[MACE-MPA-0 (machine-learned potential)] ScCuOSe in Pmm2, lattice fixed to that of ScCuOTe (remark: doubtful: it relaxed to a cell whose proportions differ from the given one's by over 8%; without LO-TO splitting): top zone-centre optical mode = 362 cm-1
[PET-OMAD-S (machine-learned potential)] HfZrC2 in R-3m, +0.8% biaxial strain in the (11-20) plane: volume per atom = 12.6 A^3/atom
[PBEsol] tetragonal SRO in I4/mcm, +0.8% (001) biaxial strain: electronic density of states near the Fermi level (within about 0.2 eV) = 0.566 states/eV per atom, spin polarization around the Fermi energy = -20.02 %, highest spin magnetic moment among all atomic sites = 0.837 μ_B, ΔE vs. the undeformed cell = 1.395 meV atom⁻¹, direction-averaged in-plane stress σip (positive for tension) = 2.398 GPa; vs measured: unstrained SrRuO3 (Pnma): ordered moment 1.4 μB (for Ru, neutron powder diffraction)
[LDA] manganese(III) sulfide in R-3c (remark: not the ground state): volume per atom = 14.0 A^3/atom
[rSCAN] In2B3PSb4 in R3m: electronic density of states near the Fermi level (within about 0.2 eV) = 0.320 states/eV per atom
[PBE+D3(BJ)] ZrMoS4 in P-6m2, under uniaxial strain of -0.8% in the [0001] direction: volume per atom = 19.2 A^3/atom
[PET-OMat-S (machine-learned potential)] Mn5Si3 in P63/mcm: volume per atom = 11.7 A^3/atom; vs measured: volume 12.44 Å³/atom (diffraction)
[LDA] tungsten triselenide in Pm-3m: bulk modulus B0 = 89 GPa
[PBE] lutetium trifluoride in P-3m1, -1.2% (0001) biaxial strain (remark: without LO-TO splitting): top zone-centre optical mode = 450 cm-1; vs measured: unstrained LuF3 (Pnma): highest zone-centre phonon 528 cm⁻¹ (295 K, polarized Raman)
[PET-OMAD-S (machine-learned potential)] GaAlAsBi in Pmm2, under uniaxial strain of -1% in the [001] direction: ΔE vs. the undeformed cell = 0.375 meV atom⁻¹, uniaxial tensile stress (negative in compression) = -0.448 GPa
[PW91] HfNbN2 in P-6m2: calculated bandgap energy = 0.00 eV
[PBE] ScTiN2 in Pmmn, +1% uniaxial strain along [010]: electronic density of states near the Fermi level (within about 0.2 eV) = 0.311 states/eV per atom, ΔE vs. the undeformed cell = 1.362 meV atom⁻¹, uniaxial tensile stress (negative in compression) = 4.148 GPa
[r²SCAN+rVV10] MgZnO2 in P3m1: volume per atom = 11.7 A^3/atom
[WC] Zn3InGaO6 in R3m, under 6 GPa pressure: mh* (harmonic average over directions) = 0.974 m₀
[PBE+U] ZnV3O7 in R-3: a-axis lattice constant = 7.838 Å, c-axis length = 14.85 Å
[PBE] FePtPdNi in Pmmm, -1.2% biaxial strain in the (001) plane: largest Pd–ligand distance in the first coordination shell = 2.729 Å, strain perpendicular to the (001) plane = 1.343 %
[r2SCAN] WMoO6 in P4mm (remark: doubtful: it includes the strain energy of another functional's geometry): formation energy = -2.18 eV per atom
[GFN1-xTB (tight binding)] Ga2AlP3 in C222, +3% biaxial strain in the (010) plane: volume per atom = 22.7 A^3/atom
[LDA] NbTi2Mo3N6 in P3m1, under 5 GPa pressure: electronic density of states near the Fermi level (within about 0.4 eV) = 0.524 states/eV per atom
[vdW-DF-cx] ScAuH2F2 in R3m, under 1.5 GPa pressure: calculated bandgap energy = 0.00 eV
[HSE06@PBE] InGaN2 in Cm, under uniaxial strain of -4.5% in the [001] direction: calculated bandgap energy = 1.52 eV; vs measured: In0.5Ga0.5N (alloy, wurtzite, P63mc): band gap 1.75 eV (film, 295 K, optical absorption)
[PBE] potassium tetrabromopalladate in P4/mmm (remark: doubtful): mh* (harmonic average over directions) = 3.703 m₀
[HSE06] SnCdS2 in P-6m2: calculated bandgap energy = 0.00 eV
[r2SCAN] ZrSnSe4, ultrathin sheet, +1.6% equibiaxial in-plane strain: electron work function = 6.17 eV
[PBEsol] La2Ag4AlGa in R-3m, on the lattice of La2Ag4PbGa: calculated bandgap energy = 0.00 eV
[GFN1-xTB (tight binding)] W2Ti2S3Se5 in P3m1: volume per atom = 17.9 A^3/atom
[LDA] scandium aluminate in R32: Hill-averaged shear modulus GH = 111.5 GPa, Hill Young's modulus EH = 287.2 GPa, elastic stiffness c11 = 399.4 GPa, elastic stiffness c12 = 174.0 GPa, elastic stiffness c13 = 141.2 GPa; vs measured: ScAlO3 (perovskite, Pnma): shear modulus 140 GPa (isotropic aggregate)
[WC] Ag2Co7Sn3 in P3m1: net magnetic moment μ = 0.70 μ_B/atom
[MACE-MPA-0+D3(BJ) (machine-learned potential)] Ga2TeSe in P-3m1, under uniaxial strain of -2.4% in the [0001] direction: ΔE vs. the undeformed cell = 2.242 meV atom⁻¹, uniaxial tensile stress (negative in compression) = -1.085 GPa
[PET-OMat-S+D3(BJ) (machine-learned potential)] MgSn2O3 in P21/m, under uniaxial strain of -1.2% in the [010] direction: ΔE vs. the undeformed cell = 0.509 meV atom⁻¹, uniaxial tensile stress (negative in compression) = -0.694 GPa
[PBE0@PBE] Zr3N2O3 in Cmcm, ε = +1% along [001], all other strain components zero: calculated bandgap energy = 5.03 eV
[PET-OMAD-S (machine-learned potential)] InGaS2 in Pmn21: bulk modulus B0 = 32 GPa